Computed values

1. Cd₂Zn₃Te₂O₃ (P1): DD-r2SCANH calculated band gap 1.10 eV
2. Cs2TaOBr5 (I4mm), at 6 GPa: ωB97X calculated band gap 7.41 eV
3. TaAs (I4₁md), +1% uniaxial strain along [100]: r²SCAN volume 17.4 Å³/atom
4. Cr₂TiW₂N₅ (P3m1): OFR2 density of states within about 0.2 eV of the Fermi level 0.512 states/eV per atom, spin polarisation near the Fermi level 57.26 %, largest spin moment on one atom 1.389 μB
5. La₂Zr₂O₇ (C2/m), -1.5% biaxial strain in the (001) plane: PBEsol energy relative to the unstrained cell 4.196 meV/atom, mean in-plane stress, positive in tension -2.408 GPa
6. MgZr₄Co₅ (P4/mmm), on the lattice of MgTi4Co5: LDA (remark: doubtful) density of states within about 0.2 eV of the Fermi level 0.751 states/eV per atom
7. chalcopyrite LiAlTe₂: GLLB-SC hole mass (harmonic mean over directions) 0.484 m_e
8. Mg₃PN₃ (P6₃/mmc), on the lattice of Mg3BN3: OFR2 calculated band gap 0.00 eV
9. ordered Zr₁.₅Ti₁.₅TaN (Fmmm): r2SCAN+SOC (remark: doubtful: it includes the strain energy of another functional's geometry) formation energy -0.75 eV/atom
10. CSe₂ (Pa3̄), at 3 GPa: r2SCAN+rVV10 volume 24.1 Å³/atom
11. Fe₃AlGe₂ (P6/mmm), no spin: WC (remark: doubtful: it includes the strain energy of another functional's geometry) energy relative to the ferromagnetic start 243.1 meV per Fe atom
12. CsPbBr3 (Amm2): LDA calculated smallest direct gap 1.523 eV
13. TaMnPd₆ (P4/mmm): PET-OMat-S (machine-learned potential) formation energy -0.42 eV/atom
14. RaAg₂SiS₄ (I222): PET-MAD-S 1.6+D3(BJ) (machine-learned potential) (remark: doubtful) volume 23.7 Å³/atom
15. LaTaO₄ (Cmc2₁), -3% uniaxial strain along [100]: SevenNet-0+D3(BJ) (machine-learned potential) volume 13.6 Å³/atom; vs lab value: unstrained LaTaO4 (Cmc21): volume = 13.61 Å³/atom (diffraction)
16. V2MoCrN4 (P-6m2): r²SCAN volume 8.8 Å³/atom